MS2 gives Co2Si [P-62m, no. 189] a net spin moment of 0.67 μB/atom. r²SCAN+rVV10 predicts that AlNi6Si [P4/mmm, no. 123] has a net spin moment of 0.15 μB/atom. DFT (PBEsol) predicts that Bi2CuF8 [C2/m, no. 12] has a net spin moment of 0.09 μB/atom. DFT (PBEsol) predicts that Fe3Co2 [C2/m, no. 12] (biaxially strained by -1.2% in the (001) plane) has a net spin moment of 2.21 μB/atom. DFT-LDA predicts that AlFe2MoN [P4/mmm, no. 123] has a net spin moment of 0.74 μB/atom. TASK gives MnNa3H6 [R-3, no. 148] (-3.6% biaxial (11-20) strain at constant perpendicular cell length) a net spin moment of 0.39 μB/atom. DFT (PBEsol) predicts that GaCo2Hf [Fm-3m, no. 225] (-3% [111] uniaxial strain, lateral dimensions fixed) has a net spin moment of 0.24 μB/atom. As measured, unstrained GaCo2Hf (Fm-3m) has a saturation moment per atom of 0.15 μB. HSE06 hybrid DFT gives Gd2La2O3N [Pm] a net spin moment of 1.75 μB/atom. SOGGA gives Ni4Fe [Immm, no. 71] a net spin moment of 1.02 μB/atom. When Ni0.8Fe0.2 (alloy, Fm-3m) is measured, the saturation moment per atom is 1 μB. WC predicts that PtCo2Ti [P4/mmm, no. 123] has a net spin moment of 0.44 μB/atom. HISS gives Mn4HgS2Te3 [R3m, no. 160] (remark: not the ground state) a net spin moment of 2.00 μB/atom. r²SCAN+rVV10 gives V2CuO6 [P-1, no. 2] (+1% uniaxial deformation along [001]) a net spin moment of 0.11 μB/atom. r2SCAN meta-GGA predicts that Fe5Hf [F-43m, no. 216] (+2.4% uniaxial deformation along [110]) has a net spin moment of 1.96 μB/atom. r²SCAN+SOC predicts that Pd3V [Pm-3m, no. 221] (biaxially strained by +2.4% in the (111) plane) (remark: not the ground state) has a net spin moment of 0.36 μB/atom. DFT (PBEsol) predicts that thortveitite-type Co2P2O7 has a net spin moment of 0.55 μB/atom. r2SCAN meta-GGA gives AlZnSm2 [Cmmm, no. 65] a net spin moment of 2.96 μB/atom. r2SCAN meta-GGA predicts that CdMnTe2 [P-4m2, no. 115] has a net spin moment of 1.25 μB/atom. r²SCAN0 gives Mn2ZrO6 [P-31m, no. 162] (under an applied pressure of 10 GPa) (remark: not the ground state) a net spin moment of 0.67 μB/atom. PBEsol+SOC gives AlCoMn2 [F-43m, no. 216] (remark: doubtful: the result may owe much to the strain of another method's geometry) a net spin moment of 1.77 μB/atom. Experimentally, AlCoMn2 (F-43m) has a saturation moment per atom of 0.515 μB (polycrystal, 5 K, SQUID VSM magnetisation). SOGGA predicts that rutile CrO2 [P42/mnm] (remark: not the ground state) has a net spin moment of 0.00 μB/atom. In experiments on it, the saturation moment per atom is 0.69 μB (rutile). HSE06 hybrid DFT gives FeInB2O6 [R-3, no. 148] (+2% uniaxial deformation along [11-20]) (remark: not the ground state) a net spin moment of 0.50 μB/atom. DFT (PBEsol) gives L12 CrPt3 [Pm-3m] (+1.5% biaxial strain in the (001) plane, other dimensions held) a net spin moment of 0.66 μB/atom. In the lab, unstrained CrPt3 (Cu3Au type, Pm-3m) shows a saturation moment per atom of 0.545 μB (0 K, ordered state). PBEsol+SOC predicts that ErOF [P4/nmm, no. 129] has a net spin moment of 0.95 μB/atom. PBEsol+SOC gives Zn3Ni2CoZr3 [P-62m, no. 189] a net spin moment of 0.00 μB/atom. SCAN predicts that L10 PtFe (under an applied pressure of 3 GPa) has a net spin moment of 1.76 μB/atom. As measured, PtFe (P4/mmm) at ambient pressure has a net moment of 1.7 μB/atom. DFT (PBEsol) gives FeCu4S4 [I-42m] (+3% uniaxial strain along [001]) a net spin moment of 0.44 μB/atom. LDA+U gives CoPdNiCs2S4 [C2/m, no. 12] a net spin moment of 0.24 μB/atom. rVV10 gives VWSe3Te [P3m1] a net spin moment of 0.15 μB/atom. HSE06+D3 predicts that VSeBr [P21/m, no. 11] has a net spin moment of 0.67 μB/atom. optB88-vdW predicts that Ni2PtCoFe2 [P4mm, no. 99] (biaxially strained by -1.6% in the (110) plane) has a net spin moment of 1.42 μB/atom. HSE06 hybrid DFT predicts that GaNi2Pd [P4/mmm, no. 123] (biaxially strained by +1.6% in the (110) plane) (remark: doubtful: it relaxed to a cell whose proportions differ from the given one's by over 8%) has a net spin moment of 0.35 μB/atom. r2SCAN meta-GGA predicts that Mn2As [P4/nmm, no. 129] (+2% uniaxial deformation along [100]) has a net spin moment of 2.49 μB/atom.